Simulation summary

Q: What does BEEF-vdW, on RPBE's structures give for CaF2-type CoSi₂(111) surface?
A: The BEEF-vdW hydrogen adsorption energy E_ads is -0.34 eV, the E_ads of CO (BEEF-vdW) is -1.39 eV and the ΔE_H* − ΔE_CO* (BEEF-vdW) is 1.05 eV.

Task: estimate the r2SCAN meta-GGA result for Cu₁₃Si₂ (space group Cmcm, #63).
Answer: theoretical band-gap energy 0.00 eV

Task: estimate the r2SCAN meta-GGA result for a neutral O monovacancy (VO) in Ba₂Ir₃O₈ (space group C2/m, #12) (μ_O at the O-rich limit).
Answer: formation energy 3.07 eV

Task: estimate the r2SCAN meta-GGA result for Zr₆FeAl₂ (space group P-62m, #189).
Answer: max. atomic moment 1.46 μ_B, μ_0M 0.00 T, magnitude of the spin polarization at the Fermi level 0.00 % and E(lowest non-FM order) − E(FM) -17 meV per magnetic atom

Q: What does r²SCAN+rVV10 give for Sr₂SiS₄ (space group P2₁, #4)?
A: The density is 3.26 g/cm³, the decomposition energy ΔE_d (compound minus competing phases) is -65 meV atom⁻¹ and the E_coh per atom is 4.83 eV atom⁻¹.
In experiments on Sr2SiS4 (monoclinic, P21/m), the density is 3.23 g/cm³ (X-ray density).

Task: estimate the r²SCAN+rVV10 result for RhSb₃ (space group Im-3, #204).
Answer: enthalpy of formation -0.44 eV atom⁻¹
In experiments on it, the formation enthalpy is -140 kJ/mol (give or take 0.022, by direct synthesis calorimetry).

Q: What does harmonic phonons in HSE06+D3 (as a correction to r²SCAN+rVV10's) give for MoSeS (space group Pnma) (remark: relaxed again to a volume 9% smaller than its try's)?
A: The wavenumber of the lowest-lying q = 0 optical phonon at the HSE06 level (negative for an unstable mode) is 37 cm-1, the highest zone-centre mode wavenumber from HSE06 neglecting LO/TO splitting is 467 cm-1, the lowest phonon frequency at cell-doubling wavevectors (HSE06, negative if imaginary) is 25 cm-1, the frequency of the most unstable phonon mode in HSE06 (negative, or 0 if all modes are stable) is 0 cm-1, the phonon ω_max (HSE06) is 467 cm-1 and the first moment of the normalized HSE06 phonon DOS is 267 cm-1.
Experimentally, MoSeS (Janus 2H-type monolayer, P3m1) has a highest zone-centre phonon of 441 cm⁻¹ (monolayer, 298 K, Raman).

Task: estimate the r²SCAN+rVV10 result for B₄C(11-1) surface (space group Cm, #8) (remark: may be polar).
Answer: surface energy γ 3.76 J/m²